Simulation summary

formula; symmetry; system; functional; result; expt.
orthorhombic ordered CsSnBr2Cl0.5I0.5; Amm2; -; hybrid DFT (HSE06); cell volume per atom 41 Å³ per atom; -
NiAuIn; Imma; -; hybrid DFT (HSE06); bulk modulus 106 GPa; -
cubic ordered InSb0.25P0.75; Pm-3m; -; DFT (PBEsol); density of states within about 0.2 eV of the Fermi energy 0.569 states/eV per atom; -
rhombohedral ordered Mg0.25Cd0.25Zn0.5Te; R3m; -; DFT (PBEsol); cell volume per atom 31 Å³ per atom; -
half-Heusler PdSnZr; -; -; PET-MAD-S 1.6 (machine-learned potential); cell volume per atom 21 Å³ per atom; volume 21.05 Å³/atom (diffraction)
monoclinic ordered RbAu3Se1.5S0.5; Cm; -; PET-MAD-S 1.6 (machine-learned potential); cell volume per atom 29 Å³ per atom; -
tetragonal Cu2Ti3; I4/mmm; at a pressure of 4 GPa; HSEsol; cell volume per atom 14 Å³ per atom; -
tetragonal ordered Sn0.5Ge0.5O2; I-4m2; -; r²SCAN0; computed bandgap energy 4.3 eV; -
tetragonal Pd5SiY; P4/mmm; -; DFT (PBEsol); bulk modulus 163 GPa; -
tetragonal Cu3W2Zn; P4/mmm; -; DFT (PBEsol); cell volume per atom 13 Å³ per atom; -
monoclinic Au2CdGeS2Se2; C2; -; DFT (r2SCAN); "lowest zone-centre optic mode frequency (negative when imaginary) 36.14 1/cm; direction-averaged optical dielectric constant 6.377; static refractive index n(0) averaged over directions 2.525"; -
cubic CdNbNi; F-43m; -; DFT-LDA; formation enthalpy 0.2 eV/atom; -